At the PBE+SOC level, LaAgO2 in R-3m (at 10 GPa) shows a volume of 18.0 Å³ per atom. According to optB88-vdW, MnFe3 in P4/mmm (+1% biaxial strain in the (100) plane) has a density of states within about 0.2 eV of the Fermi level of 1.030 states/eV per atom, a mean Fermi velocity of 2.497 10⁵ m/s, a spin polarisation near the Fermi level of 40.64 % and a largest spin moment on one atom of 2.245 μB. At the LDA level, TiZr2SiO8 in No. 82 shows a computed smallest direct gap of 3.376 eV. According to SevenNet-l3i5 (machine-learned potential), BiAl3O6 in No. 6 has a volume of 14.7 Å³ per atom. At the r2SCAN+D3(BJ) level, Cu2SeBr2 in Pmmm shows a longest distance from Se to its first shell of neighbours of 2.357 Å. At the HSE06 level, GaP in No. 216 (with the lattice vectors of InP) shows a computed smallest direct gap of 0.494 eV. In the lab, unstrained GaP (phase not stated) shows a smallest direct gap of 2.77 eV (4 K). At the PBE level, CdBeSSe in No. 156 shows a formation energy of -0.58 eV per atom. At the r2SCAN level, Na2TaNbO6 in No. 225 (+2% [110] uniaxial strain, lateral dimensions fixed) (remark: doubtful) shows an electron effective mass of 0.43 electron masses. According to PBE, CaMgSi in No. 62 (+2.4% [001] uniaxial strain, lateral dimensions fixed) has an energy relative to the unstrained cell of 3.345 meV/atom and a uniaxial stress, positive in tension of 1.929 GPa. According to PBEsol, a sheet of PtSSe has a mean in-plane Young's modulus of the sheet of 73.50 N/m. According to PET-MAD-S 1.6 (machine-learned potential), Y3SiN4Br in P-43m (+4.5% shear strain between [110] and [001]) has an energy relative to the unstrained cell of 5.200 meV/atom and a shear stress of 2.233 GPa. At the RPBE level, Ti2ZnN2 in No. 99 shows a formation energy of -0.71 eV per atom. According to PBEsol, a sheet of GeSn2S3Se3 (remark: doubtful) has an electron affinity of 5.57 eV. According to PBE, MgCdZn2S4 in No. 38 has an electron effective mass of 0.21 electron masses. At the PBE level, ScYAl2O6 in No. 123 shows a density of 4.730 g/cm³, a mean distance to the nearest neighbour of 1.991 Å, a lattice constant a of 5.204 Å, a lattice constant c of 3.679 Å and a mean distance from the Sc site to its 12 nearest neighbours of 2.594 Å. At the HSE06 level, Sc2InN3 in No. 12 (shear strain of +3.6% between the [010] and [001] directions) shows a computed band gap of 2.55 eV. According to PBEsol, Pb2GeSiO8 in No. 115 has a density of 3.497 g/cm³, a mean distance to the nearest neighbour of 1.727 Å, a lattice constant a of 5.984 Å, a lattice constant c of 8.530 Å and a mean distance from the Pb site to its 4 nearest neighbours of 2.003 Å. At the GW (G0W0 from PBE) level, MgTe in Fm-3m (+1.5% biaxial strain in the (001) plane) shows a computed band gap of 1.07 eV. In the lab, unstrained MgTe (F-43m) shows a band gap of 3.6 eV. At the r2SCAN level, a free-standing 2D crystal of Mg3Pb2SiCl18 shows a mean distance to the nearest neighbour of 2.424 Å, a height between the outermost atoms of 2.960 Å, a lattice constant a of 10.95 Å and a mean distance from the Mg site to its 6 nearest neighbours of 2.497 Å. At the r2SCAN level, In3GaN4 in No. 6 shows a shortest distance from Ga to its first shell of neighbours of 1.947 Å and a longest distance from Ga to its first shell of neighbours of 2.034 Å. At the MACE-MPA-0 (machine-learned potential) level, TiTaRu2 in P4/mmm shows a volume of 15.2 Å³ per atom. At the WC level, RuSi in No. 216 shows a formation energy of 0.35 eV per atom. Experimentally, RuSi (phase not stated) has a formation enthalpy of -84.098 kJ/mol, or -0.43581 eV/atom. According to PET-OMat-S (machine-learned potential), MoMnB8 in P2/m has a bulk modulus of 234 GPa. According to PBEsol, CsCl-type MnNi (remark: without LO-TO splitting) has a highest zone-center phonon of 258 cm⁻¹.